DFT results

Sr2RuZnO6 [I4/m] / HSE / maximum site-projected spin moment 1.165 Bohr magnetons
La6IrO12 [R-3], +2.4% uniaxial strain along [0001], other dimensions held / r²SCAN / maximum site-projected spin moment 1.407 Bohr magnetons / E_strained − E_unstrained 5.545 meV per atom / axial stress under uniaxial loading (tensile positive) 4.386 GPa
GdSiO [C2/m], +2% strain along [112̄0], no Poisson relaxation / HSE / maximum site-projected spin moment 6.938 Bohr magnetons / E_strained − E_unstrained 4.497 meV per atom / axial stress under uniaxial loading (tensile positive) 3.981 GPa
Sr₂CrNbO₆ [C2/m], uniaxial [010] strain of +3% / r²SCAN (remark: not the ground state) / maximum site-projected spin moment 2.483 Bohr magnetons / E_strained − E_unstrained 8.753 meV per atom / axial stress under uniaxial loading (tensile positive) 7.605 GPa
Sr₂Cr₂OSe₂F₂ [I4/mmm], at a pressure of 12 GPa / HSE / maximum site-projected spin moment 3.234 Bohr magnetons
HgMn₃S₂Te₂ [R3m], using the HgZn₃S₂Te₂ cell parameters / HSE / maximum site-projected spin moment 4.535 Bohr magnetons
LiNi₂IO₆ [R3] / mTASK / maximum site-projected spin moment 1.738 Bohr magnetons
YMn2Ga2C [P4/mmm], -3% uniaxial strain along [100] / OFR2 (remark: doubtful: the run may have ended in a false, metastable or unconverged electronic or spin state) / maximum site-projected spin moment 2.547 Bohr magnetons
Ca₂MnTeO₆ [Fm3̄m] / GGA-PBEsol (remark: not the ground state) / maximum site-projected spin moment 3.912 Bohr magnetons
Ba₂TiMnO₆ [Fm3̄m] / WC (remark: not the ground state) / maximum site-projected spin moment 2.550 Bohr magnetons
O [P4₂/mnm] / rVV10 / maximum site-projected spin moment 0.644 Bohr magnetons
CaCdVO₄ [Cm] / HSE / maximum site-projected spin moment 0.857 Bohr magnetons
Mg₂V₂IBr₇ [Cm] / vdW-DF-cx (remark: not the ground state) / maximum site-projected spin moment 2.615 Bohr magnetons
TiWS₂Te₂ [P6̄m2] / r²SCAN / maximum site-projected spin moment 0.102 Bohr magnetons
NiPtF₆ [R3̄], under biaxial strain of +1.5% in the (101̄0) plane / r²SCAN / maximum site-projected spin moment 1.737 Bohr magnetons / E_strained − E_unstrained 1.642 meV per atom / average in-plane stress (σ_xx + σ_yy)/2 (tensile > 0) 1.478 GPa
CeAgGe [P6₃mc] / r²SCAN / maximum site-projected spin moment 0.992 Bohr magnetons; vs experiment: ordered moment 1.6 μB (for Ce, neutron powder diffraction)